Crystal & Symmetry & Method & Remark & Result & experimental value \\
\hline
Ba$_{2}$HfSnO$_{6}$ & P$\bar{3}$m1 & HSE06 & - & net magnetization 0.00 μ_B/atom & - \\
LuCr$_{2}$O$_{7}$ & P1 & r²SCAN+U & the magnetic order is undecided & maximum magnetic moment on an individual atom 0.54 Bohr magnetons; μ_0M_s 0.06 T; absolute value of the spin polarization at E$_{F}$ 100 %; energy gain of the FM state over the most stable alternative spin configuration 1 meV per magnetic atom & - \\
orthorhombic platinum silicide & Pnma & r2SCAN & - & volume per atom 15.1 Å3/atom & volume 14.79 Å³/atom (diffraction) \\
K4TlI5 & I4/m & r²SCAN+rVV10 & - & formation energy from the elements -1.50 eV atom⁻¹ & - \\